Computed values

Sc3Cu2Cd (P4/mmm) by DFT-r2SCAN → heat of formation -0.30 eV atom⁻¹
Hf3Zr2TiAu6 (No. 35) by PET-MAD-S 1.6 (machine-learned potential) → softest optical mode frequency at q = 0 (negative if unstable) 51.79 cm⁻¹
MnFe3PtPd (No. 25) by DFT-PBEsol (remark: doubtful) → lattice parameter a 2.612 Å, lattice constant b 3.680 Å, c-axis length 7.794 Å, crystal density 11.61 g/cm3, mean nearest-neighbor separation 2.506 Å
ZnTeSe2 (No. 12), fixed HgTeSe2 cell by HSE06+D3(BJ) → theoretical Eg (direct) 0.794 eV
IrRu7 (Fm-3m), +1.5% shear strain between [110] and [001] by MACE-MPA-0 (machine-learned potential) → strain-induced change in total energy 2.798 meV per atom, tangential stress 4.241 GPa
MnFeZrGe2 (No. 119), under an applied pressure of 6 GPa by DFT (LDA) → net magnetic moment μ 0.66 μB/atom
Ni9ZnSb2 (No. 123) by DFT-PBEsol → heat of formation -0.18 eV atom⁻¹
C6H11NO5 (P1), +1.5% uniaxial strain along [010] by r2SCAN+D3(BJ) → first-shell N bond distance (max.) 1.052 Å, average transverse strain -0.401 %
BaNb6O16 (No. 38) by r2SCANh → theoretical Eg (direct) 3.651 eV
Ta3TiV2Pt2 (No. 107) by DFT-r2SCAN → mean density of states in a window of roughly ±0.2 eV centred on EF 0.827 states/eV per atom
W2AlInS8 (C2/m), C2/m order with 100% unlike pairs by DFT-PBEsol → cell volume per atom 19.1 Å^3/atom
RuNi3Ti3Al (R3m) by DFT-PBEsol → mean density of states in a window of roughly ±0.2 eV centred on EF 0.915 states/eV per atom
HfFe4Zr (No. 216), uniaxial strain ∥ [001]: +1% by DFT (LDA) → net magnetic moment μ 0.69 μB/atom
PuGa2 (No. 191) by DFT-r2SCAN → net magnetic moment μ 1.88 μB/atom
BaMoV2O8 (No. 164) by DFT-PBEsol (remark: doubtful: two programs disagree under PBEsol) → R at 589 nm 6.547 %, Im(ñ) at 589 nm 0.260, Im(ñ) at 193 nm 0.755
ZnCoC4N4Se4 (No. 82) by DFT-PBEsol → net magnetic moment μ 0.21 μB/atom
Hf2Zr3N4 (P-3m1) by SevenNet-l3i5 (machine-learned potential) (remark: without LO-TO splitting) → highest Γ-point phonon frequency 528 cm⁻¹
chalcopyrite AgAlS2, (100) plane strained biaxially by +2% by PET-OMat-S+D3(BJ) (machine-learned potential) → strain-induced change in total energy 2.989 meV per atom, mean biaxial stress (tension positive) 1.153 GPa
Ta3W3Mo2 (No. 71) by DFT-r2SCAN → heat of formation -0.12 eV atom⁻¹
MgHg2Hf3Ti3Ag3 (No. 35), uniaxial strain ∥ [010]: -0.5% by optPBE-vdW → mean density of states in a window of roughly ±0.4 eV centred on EF 0.674 states/eV per atom
Ti5Mo4Al (P4/mmm) by EAM (force field) (remark: without LO-TO splitting) → highest Γ-point phonon frequency 269 cm⁻¹
Hf4NbN4 (No. 87) by MACE-MPA-0 (machine-learned potential) → heat of formation -1.56 eV atom⁻¹
Ca2CoPt3 (No. 166) by DFT-HSE06 (remark: not the ground state) → net magnetic moment μ 0.32 μB/atom
IrNi12Ga3 (No. 123) by PBEsol+DMFT → largest local d moment surviving at long times in the paramagnet 0.172 Bohr magnetons, instantaneous d-shell moment (maximum over sites) 1.047 Bohr magnetons, m*/m_band 1.625
ZrPtSi3 (P2/m) by TASK → mean density of states in a window of roughly ±0.2 eV centred on EF 0.219 states/eV per atom
Sr2Sn (No. 62) by WC (remark: doubtful: the gap is so narrow that the bands may be inverted) → electron band mass 0.15 m_0
Sr2MnTaO6 (Fm-3m) by HSE12 → net magnetic moment μ 0.40 μB/atom
ZnTe (Pnma) by rev-vdW-DF2 → cell volume per atom 29.3 Å^3/atom; vs observed: ZnTe (F-43m): volume = 28.22 Å³/atom (diffraction)
BaPt (No. 194) by HISS → bulk elastic modulus 53 GPa
C24H18N6 (No. 2), under an applied pressure of 0.5 GPa by r2SCAN+D3(BJ) → cell volume per atom 9.3 Å^3/atom; vs observed: C24H18N6 (P-1) at ambient pressure: volume = 10.20 Å³/atom (298 K, diffraction)
Tl6WO12 (No. 148), strained +4.5% in shear between [11-20] and [0001] by DFT-HSE06 → theoretical Eg (direct) 1.377 eV, median energy of optical excitations 5.778 eV
HfTaTeSSe2 (No. 6), +2.4% biaxial strain parallel to (001), zero out-of-plane strain by rVV10 → mean density of states in a window of roughly ±0.4 eV centred on EF 0.520 states/eV per atom, strain-induced change in total energy 11.91 meV per atom, mean biaxial stress (tension positive) 2.996 GPa